Computed values

| Compound | Space group | System | lab value | Theory | Remark | Result |
|---|---|---|---|---|---|---|
| In2AlSb3 | I-4m2 | temperature: 300, mass of: In, mass: 69.7 | - | Boltzmann equation in r2SCAN+rVV10, with In's mass set to 69.7 | - | κ_l,avg (300 K, BTE, r2SCAN, mass of one element modified) 17.40 W/(m K); largest principal value of the r2SCAN BTE lattice thermal conductivity tensor at 300 K with the mass of one element artificially altered 19.98 W/(m K); smallest principal component of the lattice thermal conductivity tensor at 300 K from the Boltzmann transport equation with r²SCAN and a modified mass for one element 12.24 W/(m K); lattice thermal conductivity anisotropy κ_max/κ_min at 300 K with one element's mass changed (BTE, r2SCAN) 1.63; κ_lat (avg., isotopically pure, 300 K, r2SCAN-BTE, mass of one element modified) 17.58 W/(m K); average phonon linewidth-to-frequency ratio at 300 K from the r2SCAN Boltzmann transport equation with the mass of one element modified 0.55 % |
| Rb2AgPS4 | P-1 | - | band gap = 2.6 eV (298 K, diffuse reflectance) | HSE06+D3 | - | calculated smallest direct band-gap energy E_g,dir 3.49 eV; D_calc 3.54 g/cm³; energy relative to the most stable decomposition products 3 meV per atom |
| CuAlSnS4 | P4122 | - | - | hybrid DFT (HSE06) | - | calculated energy band gap 1.77 eV |
| LiAlTe2 | I-42d | - | - | DD-r2SCANH with spin-orbit coupling | - | calculated energy band gap 3.35 eV |
| K4TeO5 | I4 | - | - | DFT (r2SCAN) | - | rigidity modulus 15 GPa; Young's modulus 39 GPa |
| phosphorus(V) oxide | Fdd2 | - | density = 2.72 g/cm³ (O-form, orthorhombic); P4O10 (phase not stated): cohesive energy = 6734.3 kJ/mol (enthalpy of atomisation at 298 K) | r2SCAN+rVV10 | - | D_calc 2.74 g/cm³; energy relative to the most stable decomposition products 14 meV per atom; crystal binding energy relative to isolated atoms 5.20 eV/atom |
| ilmenite sodium niobium oxide | - | temperature: 300, mass of: Na, mass: 6.9 | - | Boltzmann equation in the hybrid HSE06, with Na's mass set to 6.9 | - | relative coherence contribution to the lattice thermal conductivity at 300 K (BTE, HSE06, mass of one element modified) 6.94 %; Γ_4ph/Γ_total of heat-carrying modes (300 K, BTE, HSE06, modified mass for one element) 6.4 %; 50% heat accumulation mean free path Λ_50 at 300 K from the Boltzmann transport equation (HSE06, mass substitution on one element) 22.8 nm; HSE06 phonon BTE thermal conductivity in the a direction at 300 K with a modified mass for one atomic species 6.98 W/(m K); b-axis lattice thermal conductivity κ_lat at 300 K with mass substitution on one element (HSE06, phonon BTE) 6.98 W/(m K); c-axis κ_L at 300 K (HSE06, phonon BTE, one element's mass modified) 2.74 W/(m K) |
| Ga4GeSb2Se | I-42m | (102) surface | - | DFT (r2SCAN) | - | VBM depth below vacuum 4.91 eV |
| ZrS3 | P21/m | - | band gap = 1.91 eV | DD-r2SCANH with spin-orbit coupling | - | calculated energy band gap 2.28 eV |
| MgZn2O3 | Cmc2_1 | - | - | AMSET without the carriers' screening of phonons (r2SCAN's bands fitted to HSE06's, with spin-orbit coupling) | - | ratio of POP to total scattering rate for holes in the pristine crystal at T = 900 K 91 %; p-type power factor anisotropy at 900 K (AMSET, best-axis peak over worst-axis value at the same doping) 1.7; AMSET best-axis power factor S²σ at optimal hole doping at 900 K 6.7 μW/(cm K²); electrical conductivity σ computed with AMSET for 10¹⁹ cm⁻³ hole doping at 900 K 1 S/cm; μ_p from AMSET at 900 K and 10¹⁹ holes/cm³ 1 cm²/(V s) |
| La4Ir6O19 | I23 | - | - | DFT (r2SCAN) | without spin-orbit coupling | calculated energy band gap 0.15 eV |
| Sr2Zn7 | R-3m | (0001) facet | - | DFT (r2SCAN) | - | surface energy 0.60 J/m² |